Simulation summary

Compound	Space group	System	Functional	Remark	Result	lab value
Rb2Fe6O7	Pnnm	-	DFT (r2SCAN)	-	largest local spin magnetic moment μ_spin 3.560 μ_B	-
Gd3Ru8B2C4	Fmmm	-	PBE+U	-	largest local spin magnetic moment μ_spin 6.930 μ_B	-
manganese orthotellurate	R-3	(0001) plane strained biaxially by +2%	PBE0	not the ground state	largest local spin magnetic moment μ_spin 4.583 μ_B	-
vanadium dioxide	I4/m	-	DFT-PBEsol	-	largest local spin magnetic moment μ_spin 1.018 μ_B	-
cubic tricobalt tetroxide	-	under an applied pressure of 3 GPa	mBJ	-	largest local spin magnetic moment μ_spin 3.071 μ_B	Co3O4 (spinel, Fd-3m) at ambient pressure: ordered moment = 3.26 μB (powder, for Co, 4.2 K, neutron diffraction)
CaFe2S4	I41/amd	at 6 GPa	HSEsol	-	largest local spin magnetic moment μ_spin 1.214 μ_B	-
Na4Mn4PAs3	P4mm	(100) plane strained biaxially by +0.8%	DFT-PBEsol	-	largest local spin magnetic moment μ_spin 3.304 μ_B; strain energy per atom 0.630 meV per atom; mean in-plane stress σ∥ (positive = tensile) 0.770 GPa	-
TiBiSc2O6	R32	under an applied pressure of 4 GPa	DFT (r2SCAN)	-	largest local spin magnetic moment μ_spin 0.460 μ_B	-
Ni2Cu2N	P4/mmm	+1.6% uniaxial strain along [110]	DFT-PBEsol	-	largest local spin magnetic moment μ_spin 0.228 μ_B; strain energy per atom 1.233 meV per atom; σ_uniaxial (tensile > 0) 2.317 GPa	-
MnCoSiO4	Pnma	-	PBE+U	-	largest local spin magnetic moment μ_spin 4.620 μ_B	-
Sr4V2TlO9	Fmm2	-	DFT (r2SCAN)	-	largest local spin magnetic moment μ_spin 0.730 μ_B	-
CoIn2TiO6	P-6m2	-	DFT (LDA)	doubtful	largest local spin magnetic moment μ_spin 0.796 μ_B	-